- ScInN2 (R-3m): GGA-PBE calculated minimum direct energy gap 2.591 eV
- CoRuGeSi (Pmn21): GGA-PBEsol magnetic moment 0.11 μB/atom
- Ga2B2AsPSb2 (Pm): GGA-PBE mass density 5.191 g cm⁻³, mean distance to the closest neighbouring atom 2.247 Å, length of lattice vector a 6.795 Å, cell length b 3.790 Å, lattice constant c 6.808 Å, conventional unit-cell parameter β 111.3 degrees
- In2GaP3 (Imm2), uniaxial strain ε = -0.75% along [100]: MACE-MPA-0 (machine-learned potential) strain energy per atom 0.374 meV/atom, uniaxial stress σ (positive in tension) -0.650 GPa
- Ga2PAs (P3m1): r²SCAN effective mass of electrons 0.15 m0
- ZrPtS4 (P3m1): PBE+D3(BJ) mass density 5.635 g cm⁻³, mean distance to the closest neighbouring atom 2.472 Å, length of lattice vector a 3.588 Å, lattice constant c 10.96 Å, average Zr-site bond length (6 nearest neighbors) 2.548 Å
- AsF5 (I4/m), +0.8% biaxial strain in the (001) plane: LDA calculated minimum direct energy gap 4.382 eV
- Li2AuSb (F-43m), +1.6% uniaxial strain along [111]: r²SCAN calculated bandgap energy 0.00 eV
- MgMn6Sn6 (P6/mmm), ferromagnetic configuration: GGA-PBE length of lattice vector a 5.443 Å, lattice constant c 8.985 Å, mass density 7.679 g cm⁻³, mean distance to the closest neighbouring atom 2.753 Å; vs experiment: MgMn6Sn6 (P6/mmm): a = 5.524, c = 9.037 Å (single crystal, XRD)
- In3GaN4 (Pm): GGA-PBEsol mass density 6.788 g cm⁻³, mean distance to the closest neighbouring atom 2.049 Å, length of lattice vector a 5.586 Å, cell length b 3.438 Å, lattice constant c 5.989 Å, conventional unit-cell parameter β 90.10 degrees
- GaSb (gallium antimonide): LDA VRH shear modulus G 33.28 GPa, Hill-averaged Young's modulus 83.48 GPa, elastic stiffness coefficient c11 87.63 GPa, elastic stiffness coefficient c12 41.09 GPa, elastic stiffness coefficient c44 42.30 GPa, Hill-averaged Poisson ratio 0.254; vs experiment: shear modulus = 34.2 GPa (isotropic average of measured elastic constants), Young's modulus = 76 GPa (cubic, 298 K), C11 = 88.5 GPa (single crystal, 298 K, adiabatic), C12 = 40.23 GPa (single crystal, 300 K), C44 = 43.2 GPa (300 K), Poisson's ratio = 0.3 (sphalerite)
- Mg5Ag (R32): GGA-PBEsol ΔH_f -0.06 eV per atom
- Pb2SSe (P3m1): LDA lowest optical phonon frequency at Γ (imaginary shown as negative) 15.70 1/cm
- TiMoN2 (P3m1): GGA-PBE ΔH_f -0.80 eV per atom
- NiFePBr, 2D slab, in-plane uniaxial ε = +0.8%, ⊥ shortest lattice translation: PET-OMat-S (machine-learned potential) lowest optical phonon frequency at Γ (imaginary shown as negative) 89.82 1/cm
- WMoAl10 (P312), -2% biaxial strain parallel to (0001): GGA-PBEsol strain perpendicular to the (0001) plane 0.866 %